r²SCAN+D3(BJ)-ATM gives thoreaulite (SnTa₂O₆) (ε_[010] = +1%, uniaxial) an energy relative to the unstrained structure of 0.626 meV atom⁻¹ and a uniaxial stress (+ tensile, − compressive) of 1.590 GPa. HSE06 hybrid DFT predicts that V₂Sr₃O₈ in C2, no. 5 has a calculated band gap of 5.25 eV. Experimentally, V2Sr3O8 (rhombohedral, R-3m) has an optical gap of 3.85 eV (fundamental absorption boundary, optical absorption). RPA@r²SCAN predicts that NbB₃ in R-3m, no. 166 has a formation energy per atom of -0.49 eV/atom. DFT (PBEsol) predicts that Ni₇W in Fm-3m, no. 225 (ε_[111] = +0.8%, uniaxial) has a N(E) within ~0.2 eV of E_F of 1.143 states/eV per atom and an energy relative to the unstrained structure of 0.851 meV atom⁻¹. GFN1-xTB (tight binding) gives Al₃PAs₂ in I-4m2, no. 119 an incompressibility of 68 GPa. HSE06 hybrid DFT predicts that ordered CuIn₀.₅Ga₀.₅Te₂ in Fmm2, no. 42 has a calculated band gap of 0.82 eV. In experiments on CuIn0.5Ga0.5Te2 (alloy, I-42d), the band gap is 1.27 eV (film, optical absorption). DFT (PBEsol) gives Al₇Cu₄Co in Cmm2, no. 35 a N(E) within ~0.4 eV of E_F of 0.411 states/eV per atom. r²SCAN+D3(BJ) gives In₃BN₂P₂ in P3m1, no. 156 (pressurized to 1.5 GPa) a N(E) within ~0.2 eV of E_F of 0.079 states/eV per atom. HSE06+D3(BJ) predicts that AsOF in P2₁, no. 4 has a calculated direct gap E_g,dir of 5.802 eV. DFT (PBEsol) predicts that ZnMo₃ in Pm-3n, no. 223 has a mean atomic volume of 14.7 Å³/atom. vdW-DF-cx predicts that CrMo₂N in P6₃/mmc, no. 194 has a total magnetic moment per atom of 0.24 μ_B/atom. GLLB-SC predicts that Na2InBiI6 in R3 (-0.5% biaxial strain in the (0001) plane) has an average electron effective mass of 0.85 m0. HSEsol predicts that Ni₇FeB₄ in Cmm2, no. 35 has a total magnetic moment per atom of 0.33 μ_B/atom. PET-MAD-S 1.6+D3(BJ) (machine-learned potential) gives KTaN2 in Fd-3m a modulus of rigidity (Hill average) of 26.33 GPa, a modulus of elasticity (Hill average) of 72.83 GPa, an elastic tensor component C11 of 119.0 GPa, an elastic tensor component C12 of 95.93 GPa, an elastic tensor component C44 of 45.31 GPa and a Poisson's ratio (Voigt–Reuss–Hill average) of 0.383. TASK predicts that ZrAl₄GeS₁₀ in Amm2, no. 38 has a reciprocal of the direction-averaged inverse hole effective mass of 0.567 m0. DFT (PBEsol) predicts that Sn₄V in I-42m, no. 121 (ε_[100] = +2%, uniaxial) has a total magnetic moment per atom of 0.00 μ_B/atom. HSE12s gives La₂SrTe₂F₄ in I4/mmm, no. 139 (ε_[001] = -1%, uniaxial) a calculated band gap of 1.32 eV. CHGNet 0.3.0 (machine-learned potential) predicts that Pb2CoWO6 in C2/m has an incompressibility of 119 GPa. rev-vdW-DF2 gives GaAlZnCoSc₄ in R3m, no. 160 a N(E) within ~0.2 eV of E_F of 0.568 states/eV per atom, a spin polarization around the Fermi energy of 6.95 % and a maximum local spin moment of 1.016 μB. rev-vdW-DF2 predicts that ZrIn₂Cl₆ in P-31m, no. 162 (pressurized to 1.5 GPa) has a calculated direct gap E_g,dir of 1.922 eV. HSE06 hybrid DFT gives TaBiBa₂O₆ in C2/m, no. 12 (uniaxial strain ∥ [010]: -4.5%, transverse dimensions constant) (remark: doubtful: two programs disagree under PBEsol) an energy relative to the unstrained structure of 24.65 meV atom⁻¹. PBEsol+SOC gives Ni₄B in R-3m, no. 166 a total magnetic moment per atom of 0.12 μ_B/atom. DFT (PBEsol) gives In₇PN₄Sb₂ in R3m, no. 160 a N(E) within ~0.4 eV of E_F of 0.252 states/eV per atom. HSE06 hybrid DFT gives Ga₂S₂Te in I4₁md, no. 109 (-1% equibiaxial strain in (110)) a calculated direct gap E_g,dir of 3.117 eV. r2SCAN meta-GGA predicts that V6WPd in I4/mmm has a mean atomic volume of 13.7 Å³/atom. WC predicts that TlKO in C2/m, no. 12 (ε_[010] = -3.6%, uniaxial) has an average electron effective mass of 0.38 m0. PET-OMAD-S (machine-learned potential) gives Ag₃LiSc₄ in P4/mmm, no. 123 a frequency of the lowest Γ-point optical mode (negative values denote imaginary frequencies) of 59.72 cm^-1. WC gives NaCs₂NF₆ in Fm-3m, no. 225 (pressurized to 6 GPa) a calculated direct gap E_g,dir of 3.035 eV. r2SCAN meta-GGA gives Ni₂NdMgP₂ in P-3m1, no. 164 (remark: doubtful: it relaxed to a cell whose proportions differ from the given one's by over 8%) an incompressibility of 101 GPa. rev-vdW-DF2 predicts that Ga₄Al₃N₄P₃ in Imm2, no. 44 has a mean atomic volume of 14.8 Å³/atom. HSE06 hybrid DFT gives ordered Cd₀.₂₅Hg₀.₂₅Zn₀.₅S in I-42m, no. 121 (ε_[001] = -2%, uniaxial) a calculated band gap of 2.08 eV. DFT (PBEsol) gives Ga₄Li₃PdBa₂ in P-4m2, no. 115 a formation energy per atom of -0.33 eV/atom.